crystal, space group, case, theory, remark, total magnetic moment per atom [μB/atom], observed
Se5TaV, "P2/m, No. 10", -, MS2, -, 0.05, -
Sn2HfRuO6, Fm-3m, -, SCAN, "doubtful: the run may have ended in a false, metastable or unconverged electronic or spin state", 0.00, -
Ru3Ge, Pm-3m, -, DFT (PBEsol), doubtful, 0.14, -
CoFe2Pd, "P4/mmm, No. 123", uniaxial strain ε = +1.6% along [100], AM05, -, 1.93, -
CoCuNiPt, "Pmmm, No. 47", biaxially strained by +0.75% in the (100) plane, DFT-LDA, -, 0.64, -
VZr7N8, P-3m1, on the lattice of VMo7N8, optB88-vdW, -, 0.08, -
CoCrO4, Pnma, -, r2SCAN meta-GGA, -, 0.50, -
As4Au4Co4LaY, "Pm, No. 6", uniaxial strain ε = -1% along [100], DFT (PBEsol), -, 0.07, -
Fe2Mn, "C2/m, No. 12", -, rSCAN, doubtful, 0.00, -
rhombohedral CrCl3, R-3, -0.75% uniaxial strain along [11-20], rVV10, -, 0.75, "unstrained CrCl3 (rhombohedral low-temperature phase, R-3): saturation moment per atom 0.75 μB (in a saturating field, 2 K, magnetization)"
AlMg2Mn3Se8, "R-3m, No. 166", -, r2SCAN meta-GGA, -, 0.86, -
ClLiNV, "P-6m2, No. 187", -, DFT-LDA, -, 0.09, -
Mo2S7SeV2, "Pm, No. 6", -, PBE+D3(BJ), -, 0.12, -
ZnMnO3, R-3, -, r2SCAN meta-GGA, -, 0.60, -
La2FeScO6, P4/mmm, at 5 GPa, HSE06 hybrid DFT, -, 0.30, -
Ca2O4Rh, "Cmce, No. 64", -, DFT-LDA, -, 0.00, -